DFT results

Calculations on ordered Sc0.125Al0.875N (Cm) with HSE06 hybrid DFT yield a theoretical bandgap of 5.38 eV.
Calculations on Cs2O3Pb (Cmcm) with HSE06 hybrid DFT yield a theoretical bandgap of 2.88 eV.
With r2SCAN+U, we obtain for Cr2FeLi3O6 (C2/m) a theoretical bandgap of 1.68 eV.
With r2SCAN meta-GGA, we obtain for Cu3La4Si (Pm) a theoretical bandgap of 0.00 eV.
With HSE06 hybrid DFT, we obtain for Cl9K3Sb2 (Pnma) a theoretical bandgap of 3.59 eV.
Calculations on Cs2AgIn3F12 (R-3m) with HSE06 hybrid DFT yield a theoretical bandgap of 4.00 eV.
Calculations on tetragonal CdP2 with an optimally tuned hybrid with spin-orbit coupling yield a theoretical bandgap of 2.20 eV. Experiment gives CdP2 (P43212) a band gap of 2.02 eV (single crystal, 293 K).
With HSE06 hybrid DFT, we obtain for Cs2Mn2C12O12·2H2O (P21/c) a theoretical bandgap of 3.68 eV.
With HSE06 hybrid DFT, we obtain for kesterite Ag2S4SnZn a theoretical bandgap of 1.64 eV.
With HSE06 hybrid DFT, we obtain for Cu4HfTe4 (P-43m) a theoretical bandgap of 2.17 eV.
With HSE06 hybrid DFT, we obtain for Ca5Sb2Te2 (Cmce) a theoretical bandgap of 1.31 eV.
With HSE06+D3, we obtain for FeSb3C8N8H20F24 (P1) a theoretical bandgap of 3.92 eV.
With HSE06 hybrid DFT, we obtain for Y4O4S3 (Amm2) a theoretical bandgap of 3.07 eV.
With HSE06 hybrid DFT, we obtain for Be2O7Rb2Si2 (Pnn2) a theoretical bandgap of 6.23 eV.
With r2SCAN+rVV10, we obtain for AlGa2Te3 (C2/m) a theoretical bandgap of 1.51 eV.
With HSE06 hybrid DFT, we obtain for Pb2As2Te5 (P-3m1) a theoretical bandgap of 0.65 eV.